Calculated properties

tetragonal LiPd5As (space group P4/mmm) by DFT-HSE06 => mean atomic volume 15.4 Å³/atom
cubic CaYIr4 (space group F-43m) by DFT-PBEsol => K_0 202 GPa
Zn3As2O8 (space group P-1) by DFT-HSE06 => mean atomic volume 12.4 Å³/atom; vs experiment: Zn3As2O8 (P21/c): volume 13.25 Å³/atom (diffraction)
Ba3Ti2S7 (space group I4/mmm) by DFT-PBEsol => lowest ω_opt(Γ) (< 0 if imaginary) 16.97 cm-1
monoclinic Ca2HfZrO6 (space group C2/m) by MACE-MPA-0 (machine-learned potential) => polycrystalline shear wave velocity 3.279 km s⁻¹, elastic Debye temperature θ_D 464.7 K
monoclinic Ba2ZnCd3O6 (space group C2) by DFT-r2SCAN => highest zone-center phonon frequency of the computed cell 558.4 cm-1
cubic rubidium hexafluorotantalate (space group Fm-3m) by TM => formation energy -3.23 eV/atom
monoclinic HfSn2S4Se2 (space group Cm), +2.4% (001) biaxial strain, out-of-plane dimension fixed by MS0 => computed E_gap 0.78 eV
rhombohedral Ga5N3As2 (space group R3m), fixed Ga5N3P2 cell by rMS-RPBEl => DOS near E_F (about ±0.2 eV) 0.069 states/eV per atom
monoclinic TaRu2Pt (space group C2/m) by WC => mean atomic volume 14.7 Å³/atom
BaHOAt (space group C2/m) by DFT-r2SCAN => formation energy -2.07 eV/atom
monoclinic SnPb4SeTe4 (space group C2/m), -1% [001] uniaxial strain by DFT-PBEsol => mean atomic volume 31.8 Å³/atom
tetragonal CuHg2GaSe4 (space group I-4) by DFT-PBEsol => K_0 60 GPa
Zn6SnO8 (space group Fm-3m) by PBEsol+U => K_0 152 GPa
monoclinic BaCd2Pb3S6 (space group C2/m) by r²SCAN+SOC => mean atomic volume 25.5 Å³/atom
In3AlS6 (space group Cm) by rVV10 => lowest ω_opt(Γ) (< 0 if imaginary) -42.51 cm-1